Task: estimate the GGA-PBEsol result for B2 TiCu in Pm-3m (started as CsCl type).
Answer: net moment 0.00 μB per atom

Q: What does r2SCAN meta-GGA give for YMn4Pd3O12 (yttrium manganese palladium oxide) in Im-3?
A: The net moment is 0.65 μB per atom.

Task: estimate the GGA-PBEsol result for the Fe-Co-Ga compound Fe2Co3Ga in P4/mmm ((100) biaxial strain, ε = -1.5%).
Answer: net moment 1.58 μB per atom

Q: What does GGA-PBEsol give for AuCrSe2 in P-3m1?
A: The net moment is 0.77 μB per atom.

Task: estimate the rSCAN result for the Pt-Ni compound PtNi2 in Immm.
Answer: net moment 0.67 μB per atom

Task: estimate the PBE0 result for AgCrSe2 (silver chromium selenide) in R3m ((0001) biaxial strain, ε = +1%).
Answer: net moment 0.75 μB per atom
As measured, unstrained AgCrSe2 (hexagonal delafossite-type, polar R3m) has a saturation moment per atom of 0.7 μB (single crystal, in a saturating field, pulsed-field magnetization).

Q: What does GGA-PBEsol give for Co2Pt3PdSi3 (cobalt platinum palladium silicide) in Amm2 (under uniaxial strain of +2.25% in the [100] direction)?
A: The net moment is 0.22 μB per atom.

Q: What does GGA-PBEsol give for Mo2AgTe4 (molybdenum silver telluride) in Fd-3m?
A: The net moment is 0.61 μB per atom.

Task: estimate the GGA-PBE result for MnSeTe in P21/c (under uniaxial strain of +2.4% in the [001] direction).
Answer: net moment 0.34 μB per atom

Task: estimate the GGA-PBE result for SmB5P in P4mm (under uniaxial strain of +2.4% in the [001] direction).
Answer: net moment 0.83 μB per atom

Q: What does GGA-PBE give for Fe2AlB2 (iron aluminum boride) in Cmmm ((001) biaxial strain, ε = +0.8%)?
A: The net moment is 0.52 μB per atom.
When unstrained Fe2AlB2 (orthorhombic Fe2AlB2 type, Cmmm) is measured, the saturation moment per atom is 0.5 μB (powder, SQUID magnetometry).

Q: What does GGA-PBE give for the Fe-Co-Ni compound Fe3Co2Ni in P2/m ((100) biaxial strain, ε = +2%)?
A: The net moment is 2.07 μB per atom.

Task: estimate the r2SCAN meta-GGA result for Ti3Se4 (titanium selenide) in C2/m (+3% [001]/[010] shear strain).
Answer: net moment 0.52 μB per atom

Task: estimate the DFT-LDA result for the Ti-Mn-Fe compound Ti2MnFe in P4/mmm.
Answer: net moment 0.07 μB per atom

Q: What does PBE+U give for the Gd-Co-Ni-Sn compound Gd2Co2Ni7Sn in Cmmm?
A: The net moment is 0.87 μB per atom.

Task: estimate the GGA-PBEsol result for κ-Fe3AlC in Pm-3m (+0.75% uniaxial strain along [001]).
Answer: net moment 0.59 μB per atom

Q: What does PBEsol+U give for NiWO4 in P2/c (+1.5% uniaxial strain along [001], other dimensions held)?
A: The net moment is 0.33 μB per atom.

Q: What does r2SCAN meta-GGA give for AgHgVF6 (silver mercury vanadium fluoride) in P-31c?
A: The net moment is 0.22 μB per atom.

Task: estimate the r2SCAN+D3(BJ) result for CuF2 (copper fluoride) in Pbca (under uniaxial strain of +0.5% in the [100] direction).
Answer: net moment 0.00 μB per atom

Task: estimate the PBE+U result for Rb6FeNiO5 (rubidium iron nickel oxide) in Cm.
Answer: net moment 0.15 μB per atom

Task: estimate the GGA-PBEsol result for Ti3VO8 (titanium vanadium oxide) in Cm ((001) biaxial strain, ε = -1%).
Answer: net moment 0.08 μB per atom

Task: estimate the RPBE result for Mn2ZrTiO6 (manganese zirconium titanium oxide) in R3 ((0001) biaxial strain, ε = +1.2%) (remark: not the ground state).
Answer: net moment 1.00 μB per atom

Task: estimate the r2SCAN meta-GGA result for CrTa2VO8 in Cmmm.
Answer: net moment 0.00 μB per atom

Q: What does PBE+U give for Ba2VPtO6 (barium vanadium platinum oxide) in Fm-3m?
A: The net moment is 0.08 μB per atom.

Task: estimate the HSEsol result for RbYCr2O6 (rubidium yttrium chromium oxide) in P4/mmm (-3.6% strain along the [100] axis, no transverse cell relaxation).
Answer: net moment 0.40 μB per atom

Q: What does PBE+U give for Li2MnCu2O4 (lithium manganese copper oxide) in Cmcm?
A: The net moment is 0.33 μB per atom.

Q: What does DFT-LDA give for HfTi2Cr2N5 in R3m?
A: The net moment is 0.41 μB per atom.

Q: What does DFT-LDA give for MnB4 (manganese boride) in Immm (ferromagnetic)?
A: The net moment is 0.10 μB per atom.

Task: estimate the PBE+U result for the Mg-Gd-Cu compound Mg2GdCu9 in P63/mmc.
Answer: net moment 0.61 μB per atom
As measured, it has a saturation moment per atom of 0.5833 μB (single crystal, in a saturating field, magnetisation isotherm).

Task: estimate the PBE+U result for HCrO2 in I4/m.
Answer: net moment 0.75 μB per atom

Task: estimate the GGA-PBE result for fcc Ni.
Answer: net moment 0.66 μB per atom
Experiment gives Ni (Fm-3m) a saturation moment per atom of 0.6 μB (bulk value).

Task: estimate the PBE+U result for Rh3CoO6 (rhodium cobalt oxide) in Amm2.
Answer: net moment 0.26 μB per atom